First-principles data

TaW2Ni (P4/nmm) by DFT-PBE -> mean atomic volume 15 Å3/atom
BiRuSe (P21/c) by DFT-HSE06 -> theoretical band gap 0.9 eV
orthorhombic CrRb$_{2}$Br$_{4}$ (Cmce) by r2SCAN+rVV10 (remark: the magnetic order is undecided) -> highest magnetic moment on any atom 3.57 μB, magnetic polarization J 0.20 T, E(lowest non-FM order) − E(FM) 0.0 meV per magnetic atom
orthorhombic AsP (Cmc2$_{1}$) by DFT-HSE06 -> theoretical E$_{g}$ (direct) 0.39 eV; vs experiment: P0.5As0.5 (alloy, Cmce): band gap 0.26 eV (absorption edge from polarised infrared reflection)